We ran r²SCAN+rVV10 on ordered PbHf₀.₅Ti₀.₅O₃ (P4mm) and found that its calculated minimum vertical band gap is 3.248 eV.

Experiment gives AgBr (phase not stated) a smallest direct gap of 4.44 eV (4.2 K, exciton peak plus binding energy, optical absorption). We ran GW (G0W0@PBE) on B3 AgBr and found that its calculated minimum vertical band gap is 2.220 eV.

In experiments on BN (hexagonal (layered), P63/mmc), the smallest direct gap is 6.42 eV (film, 300 K, photocurrent excitation spectroscopy). We ran GLLB-SC on BN (Fmm2) (-1.2% isotropic strain within the (010) plane) and found that its calculated minimum vertical band gap is 7.342 eV.

Measurements on In0.5Al0.5N (alloy, wurtzite, P63mc) find an optical gap of 2.56 eV (film, sputtered on sapphire, degenerate n-type 10^20-10^21 cm-3, Burstein-Moss shifted). When ordered In₀.₅Al₀.₅N (P3m1) (constrained to the GaAlN₂ lattice) is calculated with LDA, the calculated minimum vertical band gap is 1.677 eV.

In experiments on unstrained SiP2 (Pbam), the optical gap is 1.89 eV (300 K, optical absorption). When GeAs2-type SiP₂ (shear strain of +3% between the [010] and [001] directions) is calculated with HSE06@PBE, the calculated minimum vertical band gap is 1.844 eV.

When Ge₅Si₇ (P3m1) (+1% uniaxial strain parallel to [11̄00]) is calculated with LDA (remark: doubtful: the gap is so narrow that the bands may be crossed or inverted), the calculated minimum vertical band gap is 0.300 eV.

When HfO2 (phase not stated) is measured, the smallest direct gap is 5.9 eV. When HfO₂ (I4/m) is calculated with PBE0@PBE, the calculated minimum vertical band gap is 7.041 eV.

When SiP₂O₇ (P6₃/m) (initialized in the P63 phase) is calculated with PBE+D3(BJ), the calculated minimum vertical band gap is 5.719 eV.